Simulation summary

Crystal  Symmetry  System  experiment  Theory  Remark  Result
hexagonal CdHgPF  P-6m2  -  -  PET-MAD-S 1.6 (machine-learned potential)  -  formation energy per atom -0.78 eV/atom
scheelite-type AgTcO4  I41/a  +2% uniaxial strain along [001]  -  r2SCAN  doubtful  electron effective mass 1.37 m_e
orthorhombic ZrTa2Si6 (zirconium tantalum silicide)  C222  -2.4% biaxial strain in the (010) plane  -  SevenNet-l3i5 (machine-learned potential)  -  strain energy per atom 20.70 meV atom⁻¹; average in-plane stress (tensile positive) -9.322 GPa
trigonal Ru2NiGe2Si  P3m1  -  -  MACE-MPA-0 (machine-learned potential)  -  formation energy per atom -0.20 eV/atom
monoclinic Al4Te2SeS  Pm  -  -  PBE+D3(BJ)  -  calculated smallest valence-to-conduction band gap at the same k-point 0.993 eV
cubic diamond (carbon)  -  -3% uniaxial strain along [001]  -  PBE  -  strain energy per atom 17.14 meV atom⁻¹; uniaxial tensile stress (negative in compression) -31.33 GPa
tetragonal BaCrSb2 (barium chromium antimonide)  I4/mmm  -  -  PET-OMat-S (machine-learned potential)  -  cell volume per atom 31.2 Å³ per atom
2H-tungsten(IV) selenide  -  +1.5% biaxial strain in the (0001) plane  WSe2 (monolayer, P63/mmc): hole mass = 0.45 m_e (monolayer, temperature dependence of Shubnikov-de Haas oscillation amplitude)  rev-vdW-DF2  -  hole effective mass mh* harmonically averaged over directions 0.813 m_e; strain energy per atom 6.131 meV atom⁻¹; average in-plane stress (tensile positive) 3.180 GPa
L10 AuCu  -  -  volume = 14.39 Å³/atom (diffraction)  PBEsol  -  cell volume per atom 14.2 Å³ per atom
trigonal Mo4SSe7  P3m1  -1.6% biaxial strain in the (0001) plane  -  SevenNet-l3i5+D3(BJ) (machine-learned potential)  -  strain energy per atom 6.802 meV atom⁻¹; average in-plane stress (tensile positive) -3.563 GPa
orthorhombic Sr2BiNbO6 (strontium bismuth niobium oxide)  Pmm2  -  -  PBE  doubtful  hole effective mass mh* harmonically averaged over directions 1.056 m_e
orthorhombic InSc2N3 (indium scandium nitride)  Immm  -  -  PET-OMat-S (machine-learned potential)  -  cell volume per atom 12.0 Å³ per atom
cubic cadmium diarsenate  Fd-3m  on the lattice of Cd2Sb2O7  -  PBEsol  -  average nearest-neighbour interatomic distance 2.037 Å; mean bond length between the As site and its 6 nearest neighbours 1.962 Å
cubic La3PbN (lanthanum lead nitride)  Pm-3m  at 1 GPa  -  PBE  -  cell volume per atom 26.8 Å³ per atom
orthorhombic digold trioxide  Fdd2  +2.4% uniaxial strain along [001], other dimensions held  -  AM05  -  electron effective mass 0.97 m_e
monoclinic Ga6AlP2As5  Cm  -1% uniaxial strain along [100]  -  MS2  -  calculated smallest valence-to-conduction band gap at the same k-point 1.250 eV
monoclinic hafnium titanate  C2/m  +3% uniaxial strain along [010]  HfTiO4 (orthorhombic, Pbcn): optical gap = 3.42 eV (nanostructure, nanocrystalline sputtered film, allowed indirect transition, optical transmission)  PBEsol  -  calculated band gap 2.63 eV
orthorhombic TiHf2NbS8 (titanium hafnium niobium sulfide)  Cmm2  -  -  PBEsol  -  formation energy per atom -1.27 eV/atom
rhombohedral Ti2Si3C5  R3m  +1.2% biaxial strain in the (0001) plane  -  PBEsol  -  cell volume per atom 11.5 Å³ per atom
InGaSSe  -  sheet  -  PBE  doubtful  ionization energy 6.03 eV
InGaAlSb3  P3m1  -  -  MACE-MPA-0 (machine-learned potential)  -  arithmetic mean of the Voigt and Reuss shear moduli 22.09 GPa; modulus of elasticity (Hill average) 57.15 GPa; single-crystal elastic constant C11 81.26 GPa; single-crystal elastic constant C12 30.85 GPa; single-crystal elastic constant C13 25.75 GPa; single-crystal elastic constant C33 88.07 GPa
orthorhombic LaNiGe2O7  Cmme  -  -  PBE+U  -  a 7.977 Å; b-axis length 14.56 Å; c 4.765 Å
ReO3-type tungstic oxide  -  -  WO3 (P21/c): bulk modulus = 27 GPa  PET-OMAD-S (machine-learned potential)  -  bulk elastic modulus 234 GPa
orthorhombic KThCuS3 (potassium thorium copper sulfide)  Cmcm  -  -  optB86b-vdW  doubtful: it includes the strain energy of another functional's geometry  formation energy per atom -1.61 eV/atom
LaIr3GeSi  P6/mmm  -3% biaxial strain in the (0001) plane  -  PET-OMat-S (machine-learned potential)  -  cell volume per atom 16.8 Å³ per atom
trigonal WMo3S7Te  P3m1  -  -  PBE+D3(BJ)  -  a 3.190 Å; c 24.60 Å; density ρ 6.311 g/cm³; average nearest-neighbour interatomic distance 2.431 Å; minimum first-shell coordination distance d_min of Te 2.698 Å; longest center-to-vertex distance in the Te coordination polyhedron 2.698 Å
La2TiMoN4  P-6m2  -  -  LAK  -  density of states N(E) averaged over approximately EF ± 0.2 eV 0.262 states/eV per atom
zhangpeishanite (BaFCl)  -  at 0.5 GPa  BaFCl (P4/nmm) at ambient pressure: a = 4.394 Å; BaFCl (tetragonal, P4/nmm) at ambient pressure: density = 4.51 g/cm³ (291 K)  r2SCAN  -  a 4.385 Å; c 7.205 Å; density ρ 4.597 g/cm³; average nearest-neighbour interatomic distance 2.829 Å; minimum first-shell coordination distance d_min of Cl 3.203 Å; longest center-to-vertex distance in the Cl coordination polyhedron 3.345 Å
trigonal Hf3Zr2S3Se7  P3m1  +1.5% biaxial strain in the (0001) plane  -  r2SCAN+D3(BJ)  -  cell volume per atom 25.0 Å³ per atom
orthorhombic indium sesquioxide  Pbcn  -2.4% uniaxial strain along [001]  -  PBEsol  doubtful  hole effective mass mh* harmonically averaged over directions 2.750 m_e
orthorhombic InAl2N3 (indium aluminum nitride)  Cmc21  -1.5% uniaxial strain along [001]  -  PBEsol  -  cell volume per atom 11.8 Å³ per atom
monoclinic CrFeCl4 (chromium iron chloride)  Cm  +2.4% biaxial strain in the (001) plane  -  r2SCAN+rVV10  -  magnetization M 1.32 μB per atom